Computed values

Compound	Symmetry	Case	Functional	Remark	Result	experiment
La2AlSi	Amm2	-	DFT (PBEsol)	-	volume 26.3 Å³ per atom	-
ZnRh2In	Fm-3m	-	TM	doubtful	mean Fermi velocity 6.778 10⁵ m/s	-
hexagonal Sn₂CGe	P6₃mc	-3.6% equibiaxial strain in (101̄0)	HSE06 hybrid DFT	-	volume 20.9 Å³ per atom	-
rhombohedral BaB₂HfO₆	R3̄	-	r2SCAN meta-GGA	-	lowest optical phonon at the zone centre (negative if imaginary) 75.67 cm⁻¹	-
NaGaTe2	I4/mcm	-	PET-OMAD-S (machine-learned potential)	-	lowest optical phonon at the zone centre (negative if imaginary) 66.74 cm⁻¹	-
monoclinic ordered Ba₀.₃₇₅Sr₀.₆₂₅Ge₂	Pm	-	PET-MAD-S 1.6 (machine-learned potential)	-	volume 28.4 Å³ per atom	-
tetragonal Al₂Te₄Se	I4/m	-	TASK	-	hole mass (harmonic mean over directions) 0.488 m_e	-
cubic zinc oxide	F4̄3m	ε_[110] = -2.4%, uniaxial	mBEEF	-	calculated band gap 1.27 eV	unstrained ZnO (zinc blende, F-43m): band gap = 3.27 eV
monoclinic CsAuSe₃	C2/c	-	r2SCAN+D4+SOC	-	volume 31.8 Å³ per atom	volume = 31.67 Å³/atom (diffraction)
tetragonal silver thiophosphate	I4̄2m	-	DFT (PBEsol)	doubtful	hole mass (harmonic mean over directions) 0.702 m_e	-
Al2AsSb	P-4m2	-	DFT (PBEsol)	without LO-TO splitting	highest zone-center phonon frequency 355 cm⁻¹	-
hexagonal CsY₂TlS₄	P6̄m2	with the lattice vectors of CsY₂TlSe₄	r2SCAN meta-GGA	without LO-TO splitting	highest zone-center phonon frequency 281 cm⁻¹	-